First-principles data

MgBeSiO4 (I-4) | DFT (r2SCAN) | density: 2.92 g/cm³ | energy above competing phases: 54 meV/atom | cohesive energy: 6.07 eV/atom
RbBF4 (R3m) | DFT (r2SCAN) | static dielectric constant: 4.4
Sr2Mg3Al (P63/mmc) | DFT (r2SCAN) | volume: 28.8 Å³/atom
La3SnSb (Cmmm) | r²SCAN+rVV10 | formation energy: -1.06 eV/atom
Tl2AgCuS2 (Pccm) | DFT (r2SCAN) | volume: 22.6 Å³/atom
Nb2BeGe (P21/m) | linear response in r²SCAN | electron-phonon coupling λ: 0.18
Re3Be2Al (P4/mmm) | DFT (r2SCAN) | volume: 12.3 Å³/atom
SnB2O3F2 (P31m) | DFT-PBE | static dielectric constant: 10.9
PbBrCl (P3m1) | rev-vdW-DF2 | magnetic moment: 0.00 μB/atom
TiCuAl2 (P4/mmm) | r²SCAN with the coupling to phonons | Sommerfeld coefficient γ in r2SCAN: 4.73 mJ/(mol K²)
wurtz-stannite AgCd2GaSe4 (Pmn21) | HSE06+D3 | formation energy: -0.61 eV/atom
ScCuSn (P63mc) | DFT (r2SCAN) | resistivity at 300 K: 21.2 μΩ cm
Zr2MoRu (Fm-3m) | DFT-PBE | magnetic moment: 0.00 μB/atom
Li3(N3)Cl2 (C2/m) | DFT (r2SCAN) | formation energy: -1.10 eV/atom
NaAlS2 (Pna21) | r²SCAN+rVV10 (remark: without LO-TO splitting) | highest zone-center phonon: 499 cm-1
half-Heusler MgPdSb (F-43m), wavelength: 633, thickness: 10 | PBEsol, for the best-conducting or the mean polarisation | energy of the lowest plasmon for the best-conducting or the mean polarisation: 1.97 eV
LaThBeSi3 (Pmm2) | anisotropic Eliashberg theory in PBEsol | superconducting temperature by anisotropic Eliashberg theory: 0.0 K
RaPaO2N (P4/mbm) | DFT (r2SCAN) | volume: 17.7 Å³/atom
NaHTe (R3m) | rev-vdW-DF2 | calculated band gap: 1.92 eV
SrV2H6 (P6/mmm) | DFT (r2SCAN) | magnetic moment: 0.00 μB/atom
TlAg2AlTe4 (I-4) | r²SCAN+rVV10 | magnetic moment: 0.00 μB/atom
KAlH2F2 (P4/mmm), gap: HSE06, wavelength: 589, thickness: 500 | r²SCAN+rVV10 with independent particles and HSE06's gap, at 589 nm | refractive index at 589 nm, if that lies below the direct gap: 1.53 | birefringence at 589 nm, if that lies below the direct gap: 0.035
GaTeCl (Pnnm), gap: own, wavelength: 589, thickness: 500 | r²SCAN+rVV10 with independent particles and r²SCAN+rVV10's gap | electronic permittivity by independent particles: 6.31
PtB (P-3m1) | DFT (r2SCAN) | volume: 12.0 Å³/atom [expt.: PtB (P63/mmc): volume 9.91 Å³/atom (diffraction)]